Simulation summary

When K2PdBr4 (potassium tetrabromopalladate(II)) in P4/mmm, #123 is calculated with HSE06, the calculated direct gap Eg^dir is 2.59 eV. When it is measured, the optical gap is 1.82 eV (single crystal, 8 K, optical absorption).
We ran r²SCAN on antiperovskite Ni3CdC in Pm-3m and found that its unscreened plasma frequency ωp from the r²SCAN functional is 3.54 eV, its line resistivity at 8 nm linewidth and 300 K (square cross-section, r2SCAN) is 115.9 micro-ohm cm, its electrical resistivity due to phonon scattering at 77 K, calculated with Ziman's formula and the r2SCAN functional is 18.15 micro-ohm cm, its temperature coefficient of the phonon-limited resistivity at room temperature is 0.35 % per K, its Drude mean free time of electrons at room temperature from the r2SCAN functional is 4.2 fs and its ratio of the largest to the smallest principal resistivity calculated with r2SCAN is 1.